* BiSeI (space group P3m1): r²SCAN+rVV10 volume 34.7 Å³/atom; vs lab value: BiSeI (Pnma): volume = 32.34 Å³/atom (293 K, diffraction)
* CdI2-type GeI₂ (011̄2): r²SCAN+D4 surface energy 0.16 J/m2
* TlBiOF₂ (space group P4/nmm, no. 129): HSE06 theoretical least direct gap 4.35 eV
* ZrVP (201) (space group Pnma, no. 62): r2SCAN surface energy 2.45 J/m2
* TiN: the TiN(001) surface with 2 O, 1 W and 3 H added, structure 69eed7: PBEsol energy from the start 0.54 eV
* SrPtF₆ (space group R3̄, no. 148): r2SCAN net magnetic moment 0.00 μB/atom
* ZrAsSe (001) (space group P4/nmm, no. 129): r²SCAN+rVV10 work function 4.56 eV
* TlAlSi₂P₄ (space group P4̄2m, no. 111): HSE06 theoretical least direct gap 1.68 eV
* SiPoO₄ (space group I4₁/amd, no. 141): r2SCAN net magnetic moment 0.00 μB/atom
* CsAcBe₄N₄ (001) (space group P4/nbm, no. 125): r²SCAN+rVV10 ionization energy 1.22 eV
* lithium-doped Cu₂O with a dopant concentration of 10^18 cm⁻³, annealed at 400 °C after growth at 1010 °C, an anion share of 1 and a hydrogen partial pressure of 10^−1 bar: r²SCAN (remark: hydrogen from H2 or its compound with the anion, whichever gives it the lower chemical potential) acceptor level 0.145 eV, log10 of the compensating charge per cm³ 16.87
* BaPt(SeO₃)₂ (space group C2/m, no. 12): r2SCAN theoretical band gap 2.50 eV
* TaNbV₂O₁₀ (space group P2₁/c, no. 14): r²SCAN+rVV10 net magnetic moment 0.00 μB/atom
* Ca₂Si (space group P6₃/mmc, no. 194): r2SCAN volume 25.9 Å³/atom
* La₂SF₄ (space group R3̄m, no. 166): r2SCAN density 5.65 g/cm³, energy above competing phases 0 meV/atom, cohesive energy 6.11 eV/atom
* GaSe, doped with 10^19 cm⁻³ Cd, grown at 900 °C with anion share 1: HSE06 defect energies acceptor level 0.256 eV